DFT results

At the SCAN level, V_Sb⁰ (site 1 of 3) in InAl5P3Sb3 (space group P3m1) (simulation box of 48 atoms) shows a highest spin magnetic moment among all atomic sites of 0.086 Bohr magnetons.
According to DFT (PBEsol), the (010) surface of Na2CrF4 (space group P21/c) (14.0 Å film) has a highest spin magnetic moment among all atomic sites of 3.164 Bohr magnetons.
At the DFT (PBEsol) level, Zn_W (site 2 of 2) in gamma-WO3 (1 out of 8) (remark: doubtful) shows a highest spin magnetic moment among all atomic sites of 0.798 Bohr magnetons.
At the r2SCAN meta-GGA level, CuGaCr4S8 (space group F-43m) (remark: not the ground state) shows a highest spin magnetic moment among all atomic sites of 2.886 Bohr magnetons. In the lab, it shows an ordered moment of 2.47 μB (for Cr, 2 K, powder neutron diffraction).
According to MS-PBEl, MgVO2 (space group C2/m) has a highest spin magnetic moment among all atomic sites of 2.479 Bohr magnetons.
At the HSEsol level, zircon DyVO4 shows a highest spin magnetic moment among all atomic sites of 4.940 Bohr magnetons. Experiment gives it an ordered moment of 9 μB (for Dy, 1.85 K).
At the PBEsol+SOC level, the (1 0 0) double perovskite Sr2FeMoO6 surface (space group I4/m) (5.5 Å thick layer) shows a highest spin magnetic moment among all atomic sites of 3.393 Bohr magnetons and a largest single-atom μ_orb (magnitude) of 0.110 Bohr magnetons.
At the HSE06+D3(BJ) level, a nanosheet of MnCoO4 (space group C2/m) (thickness of 3 layers) shows a highest spin magnetic moment among all atomic sites of 2.803 Bohr magnetons.
According to LDA+U, Cs2CdNiF6 (space group Fm-3m) (remark: not the ground state) has a highest spin magnetic moment among all atomic sites of 1.777 Bohr magnetons.
According to r²SCAN+rVV10, ScInCrF6 (space group C2) has a highest spin magnetic moment among all atomic sites of 3.310 Bohr magnetons.
According to r2SCAN meta-GGA, S_O (site 1 of 4) in CoP2O7 (space group C2) (1 out of 21) has a highest spin magnetic moment among all atomic sites of 3.235 Bohr magnetons.
According to r2SCAN meta-GGA, H_i⁰ in Ca5Se4Te (space group I4/m) (simulation box of 30 atoms) (remark: doubtful) has a highest spin magnetic moment among all atomic sites of 0.436 Bohr magnetons.
According to r2SCAN meta-GGA, Gd3InO6 (space group Cmc2_1) has a highest spin magnetic moment among all atomic sites of 6.927 Bohr magnetons.
At the HSE06+D3(BJ) level, VSn2Se6 (space group C2/m) shows a highest spin magnetic moment among all atomic sites of 1.414 Bohr magnetons.
At the revPBE0 level, Se_I (site 3 of 3) in Ba4PI5 (space group P-1) (1 out of 15) (remark: doubtful: differences from other cells or methods may come from unequal k-meshes, smearings or other settings) shows a highest spin magnetic moment among all atomic sites of 0.326 Bohr magnetons.
At the DFT (PBEsol) level, a neutral Nb vacancy in Sr2LaNbN4 (space group Pmn21) (32-atom cell) (remark: doubtful: differences from other cells or methods may come from unequal k-meshes, smearings or other settings) shows a highest spin magnetic moment among all atomic sites of 1.167 Bohr magnetons.